Calculated properties

We ran DFT-PBE on Sc$_2$YLaO$_6$ [P4/mmm] and found that its average electron effective mass is 0.63 m_e.
We ran rev-vdW-DF2 on GeSn2C2 [Imm2] (at 1.5 GPa) and found that its largest C–ligand distance in the first coordination shell is 1.885 angstrom and its volume change is -2.414 %.
When dirubidium molybdate [C2/m] (+1.5% axial strain in the [100] direction) is calculated with DFT-PBEsol, the harmonic average of the effective mass of holes over crystal directions is 3.684 m_e, the E$_{strain}$ is 0.410 meV per atom and the uniaxial stress σ (positive in tension) is 0.554 GPa.
We ran HSE06@PBE on SeSi$_3$O$_8$ [C2] and found that its theoretical E$_g$ is 5.5 eV.
We ran DFT-PBE on Sn$_2$Mn$_4$P [I4/mcm] and found that its cell length a is 9.689 angstrom and its lattice constant c is 4.562 angstrom.
We ran DFT-HSE06 on a nanosheet of Pt$_2$SeTe (remark: doubtful: this k-mesh is coarse for a metal) and found that its work function φ is 5.0 eV.
When ferrotapiolite (ferrous tantalate) is calculated with DFT-PBE, the net magnetization is 0.4 μB/atom.
We ran DFT-PBEsol on Al$_4$NiPt$_3$ [R3] (-1% axial strain in the [1$\bar{1}$00] direction) and found that its theoretical E$_g$ is 0.0 eV.
We ran DFT-PBEsol on Sc$_2$GeSiO$_7$ [Cm] (remark: doubtful) and found that its cell length a is 6.477 angstrom.
When Ni$_2$CoMn [Pmm2] ((001) biaxial strain, ε = -4.5%) is calculated with DFT-PBEsol, the V/N is 10 Å³/atom.
When AlSb [R-3m] (at 8 GPa) is calculated with DFT-PBEsol, the minimum optical phonon frequency ω$_{min}$ at the Γ point (imaginary modes negative) is 85.44 1/cm.
We ran PBE+D3(BJ) on silicon(IV) oxide [Fd$\bar{3}$m] and found that its theoretical E$_g$ (direct) is 6.220 eV. In experiments on SiO2 (P42/mnm), the optical gap is 8.75 eV (single crystal, 290 K, optical absorption threshold).
We ran SCAN on Ta4MoC5 [R-3m] and found that its near-Fermi-level density of states (DOS, window half-width ≈ 0.2 eV) is 0.343 states/eV per atom.
When Al$_2$PAs [R3m] is calculated with DFT-PBEsol, the V/N is 22 Å³/atom.
We ran DFT-PBE on C15 CaPd2 [Fd-3m] (at 4.5 GPa) and found that its cell length a is 7.630 angstrom, its ρ$_{calc}$ is 7.565 g/cm3, its ⟨d$_{NN}$⟩ is 2.853 angstrom, its minimum distance from Ca to its nearest neighbors is 3.163 angstrom, its largest Ca–ligand distance in the first coordination shell is 3.304 angstrom and its volume change is -4.235 %. As measured, CaPd2 (Fd-3m) at ambient pressure has a = 7.652 Å (powder X-ray diffraction).
We ran rSCAN on C15 Al$_2$Sc and found that its theoretical E$_g$ is 0.0 eV. In the lab, it shows a band gap of 0 eV (C15 (Cu2Mg type), a metal, no gap).
We ran DFT-PBEsol on hexagonal tantalum disilicide and found that its formation energy per atom is -0.6 eV/atom. In the lab, TaSi2 (P6422) shows a formation enthalpy of -119.3 kJ/mol, or -0.4122 eV/atom (hexagonal).
We ran B3PW91 on SnPbSi6 [P-42m] (on the lattice of SnGeSi6) (remark: doubtful: the run may have ended in a false, metastable or unconverged electronic or spin state) and found that its theoretical E$_g$ is 0.0 eV.
We ran DFT-PBEsol on AlInMgO$_4$ [R3m] (pressurized to 6 GPa) and found that its theoretical E$_g$ (direct) is 3.058 eV.
When dipotassium tritelluride [Pnma] ((001) biaxial strain, ε = +2.25%) is calculated with DFT-HSE06 (remark: doubtful: the k-points may have missed a band edge, or a crossing of bands), the theoretical E$_g$ is 1.5 eV.
We ran DFT-PBE on tetragonal strontium magnesium tungstate ((001) biaxial strain, ε = -2%) and found that its theoretical E$_g$ (direct) is 3.113 eV. Experiment gives unstrained Sr2MgWO6 (I4/m) an optical gap of 3.6 eV (at room temperature, from the onset of optical absorption).
When SnNa$_2$TeO$_6$ [R$\bar{3}$] is calculated with DFT-PBEsol (remark: without LO-TO splitting), the highest optical phonon frequency at Γ is 779 1/cm.
When BaBi3 [Pm-3m] is calculated with PW91, the near-Fermi-level density of states (DOS, window half-width ≈ 0.2 eV) is 0.562 states/eV per atom and the mean carrier speed at the Fermi energy is 8.067 10⁵ m/s.
We ran DFT-r2SCAN on Hg2STe [P4/mmm] (at 3 GPa) (remark: doubtful: it includes the strain energy of another functional's geometry) and found that its ΔH relative to P4/nmm is 36.86 meV per atom.
When FeReAs [P$\bar{6}$2m] (pressurized to 2.5 GPa) is calculated with DFT-PBEsol, the net magnetization is 0.1 μB/atom.
When InTaN2O [C2/m] is calculated with DFT-PBEsol, the ρ$_{calc}$ is 9.316 g/cm3, the ⟨d$_{NN}$⟩ is 2.055 angstrom, the cell length a is 7.732 angstrom, the b is 7.872 angstrom, the lattice constant c is 5.377 angstrom and the interaxial angle β in the conventional cell is 132.2 degrees.
When PdCoSi$_2$ [P2$_1$] ((001) plane strained biaxially by -4.5%, remaining dimensions unchanged) is calculated with PBE+rVV10L, the theoretical E$_g$ is 0.0 eV.
We ran DFT-PBEsol on GaSc3N4 [Imma] (remark: doubtful: it includes the strain energy of another functional's geometry) and found that its formation energy per atom is -1.6 eV/atom.
We ran SevenNet-0 (machine-learned potential) on NbTaLi$_2$O$_6$ [R3] ((0001) biaxial strain, ε = -1%) and found that its E$_{strain}$ is 1.304 meV per atom and its average of the two in-plane principal stresses (tension taken as positive) is -1.946 GPa.
We ran vdW-DF-cx on MgGePBi [R3m] (in the unit cell of MgGePSb) and found that its theoretical E$_g$ is 0.0 eV.
We ran optB88-vdW on AlGa$_2$LuSe$_6$ [R3] and found that its V/N is 24 Å³/atom.
When AuHf$_2$ [I4/mmm] is calculated with DFT-r2SCAN (remark: without LO-TO splitting), the highest optical phonon frequency at Γ is 169 1/cm.